Simulation summary

Au₄Li₃ [No. 71] by r2SCAN → E_f -0.5 eV per atom
MgCdSc₃Ag [No. 139] by PBEsol → DOS within ~0.4 eV of EF 1.022 states/eV per atom
Li₂HAsS₄ [No. 1] by PBEsol → E_f -0.5 eV per atom
AgAlS2 [Pna21], +3% uniaxial strain along [001], other dimensions held by PBEsol → calculated smallest valence-to-conduction band gap at the same k-point 1.804 eV [lab value: unstrained AgAlS2 (I-42d): band gap 3.13 eV (single crystal, room-temperature gap)]
B₃AlP₃As [No. 25] by PBEsol → E_f -0.2 eV per atom
Ta₂CoNiSi₄ [No. 6] by r2SCAN → DOS within ~0.2 eV of EF 0.381 states/eV per atom
Pt₃PdNi₄ [No. 25] by HSE06 → DOS within ~0.2 eV of EF 0.414 states/eV per atom, spin polarization near the Fermi level -43.16 %, largest single-site spin moment (m_max) 1.247 μ_B
AsAt₃ [No. 148] by rev-vdW-DF2 (remark: without LO-TO splitting) → highest Γ-point phonon frequency 174 cm^-1
TaNb₂Si₃Ge₃ [No. 5] by PBEsol → E_f -0.5 eV per atom
Yb₂FeH₆ [No. 225] by PET-OMat-S (machine-learned potential) → longitudinal wave velocity of the polycrystalline aggregate 4.146 km s⁻¹, S-wave velocity of the polycrystalline material 2.145 km s⁻¹, Debye temperature from elastic constants 348.6 K
Ti₈Cr [No. 139] by r2SCAN (remark: doubtful: it includes the strain energy of another functional's geometry) → E_f 0.2 eV per atom
WIn2OF5 [I4mm], at 6 GPa by r2SCAN → ΔV/V0 -18.25 %
ordered Zr₀.₅Ti₀.₅O₂ [No. 113], uniaxial [001] strain of +1% by LDA → hole eff. mass (directional harmonic avg.) 2.163 m0
RuIr3O8 [Immm], -2% biaxial strain in the (100) plane by PET-MAD-S 1.6 (machine-learned potential) → volume 10 Å³ per atom
MnTa₂Se₄ [No. 12] by BEEF-vdW (remark: doubtful: it includes the strain energy of another functional's geometry) → E_f -0.6 eV per atom
ZrPt2Se5Te [Cm] by rev-vdW-DF2 (remark: doubtful: the gap is so narrow that the bands may be inverted) → hole eff. mass (directional harmonic avg.) 0.689 m0